[rev-vdW-DF2] Au3Cu (P4/mmm), (110) surface, 8.1 Å film: work function φ = 5.3 eV
[r2SCAN] LiH (Fm-3m), (001) surface, 4.0 Å film: E_vac − E_VBM = 4.3 eV
[PBE+D3(BJ)] VS2 (P63/mmc), sheet, 2 layers: cleaving energy = 0.6 J/m²
[LDA] double perovskite Ba2CaOsO6, oxygen-site nitrogen, 8.33% N (remark: doubtful: the cells may be in different spin or electronic states, so their differences needn't come from the stated change): average DOS within approximately ±0.4 eV of the Fermi level = 0.365 states/eV per atom, spin polarization near the Fermi level = 19.57 %, total spin moment per cell = 1.105 μB, maximum spin magnetic moment on a single atom = 0.938 μB
[r2SCAN] antifluorite potassium selenide (Fm-3m): K0 = 18 GPa
[PBE+D3(BJ)] γ-Ge3N4 (Fd-3m), S substituting for N, 1 in 16 (remark: doubtful: it includes the strain energy of another functional's geometry): energy of substitution = 2.1 eV
[PBE] Ti2HfCN2 (Immm): theoretical bandgap = 0.0 eV
[PBE] cadmium indium selenide (Aem2): theoretical widest band gap in the vicinity of the Fermi level = 0.751 eV, theoretical energy gap between occupied and unoccupied states = 0.751 eV; vs experiment: CdIn2Se4 (P-42m): band gap = 1.55 eV (photocurrent spectral response in a photoelectrochemical cell)
[PBE] α-tin (Fd-3m): average DOS within approximately ±0.4 eV of the Fermi level = 0.106 states/eV per atom, Hill-averaged shear modulus GH = 20.14 GPa, VRH Young's modulus = 50.82 GPa, c11 = 54.31 GPa, c12 = 26.19 GPa, c44 = 25.62 GPa; vs experiment: C11 = 70 GPa (inelastic neutron scattering data), C12 = 29 GPa (diamond), C44 = 36.2 GPa (semiconducting form); Sn (I41/amd): shear modulus = 20.8 GPa (polycrystal, rolled); Sn (β (tetragonal), I41/amd): Young's modulus = 44 GPa
[PBE+D3(BJ)] ZrTiSe3Te (Pm), 2D sheet, 2 layers: cleaving energy = 0.5 J/m²
[PW91] baddeleyite-type hafnia(001) surface, 7.8 Å film (remark: doubtful: it includes the strain energy of another functional's geometry): surface formation energy = 1.4 J/m²
[PBEsol] GeHfSiN4 (P21/m) (remark: doubtful): E_form = -1.0 eV/atom
[PBE] AlIn5As6(010) surface (Cm), 19.1 Å film: E_vac − E_VBM = 4.9 eV
[PBEsol] B2NP (P3m1), neutral nitrogen vacancy, 36-atom cell, from the pure elements: defect formation energy = 2.1 eV
[PBE] Sc3InN4 (I4/mmm), neutral native nitrogen interstitial, 32-atom cell: theoretical energy gap between occupied and unoccupied states = 0.000 eV
[r2SCAN] RuRh2CoAl4 (P4mm): average DOS within approximately ±0.4 eV of the Fermi level = 0.301 states/eV per atom
[LDA] Ca2Pt3O8 (R-3m): lattice constant a = 6.192 Å, cell length c = 15.02 Å, ρ_calc = 7.924 g/cm^3, mean distance to the closest neighbouring atom = 2.051 Å, mean interatomic distance between calcium and its 6 nearest neighbouring atoms = 2.319 Å; vs experiment: a = 6.196, c = 15.404 Å (diffraction)
[PBE] ZrNi2 (Fd-3m): average DOS within approximately ±0.4 eV of the Fermi level = 1.012 states/eV per atom
[PBEsol] Mn3Sn (P63/mmc): maximum spin magnetic moment on a single atom = 1.611 μB; vs experiment: ordered moment = 3 μB (for Mn, by neutron diffraction)
[PBE] chalcopyrite zinc germanium arsenide, arsenic-site selenium, 1 in 16 (remark: doubtful): energy of substitution = 0.1 eV
[SevenNet-0+D3(BJ) (machine-learned potential)] tin nitride (P31c), nitrogen-site sulfur (site 4 of 4), 1 in 16: energy of substitution = -0.9 eV
[PBE] Fe2Ni2AuCu (Pm), neutral Au vacancy, 36-atom cell (remark: doubtful): total spin moment per cell = 40.13 μB
[PBEsol] IrCoAl2, (110)-cut slab, about 8 Å thick, with Ag for the outermost Al: theoretical bandgap = 0.0 eV
[PBEsol] CaMg5Te6 (Cm), magnesium-site gallium (site 5 of 5), 10% Ga: lattice constant a = 24.40 Å, unit-cell edge length b = 4.632 Å, cell length c = 7.401 Å, mean distance between the dopant and its 4 nearest neighbours = 2.820 Å, atomic volume change ΔΩ/Ω0 = -0.003 %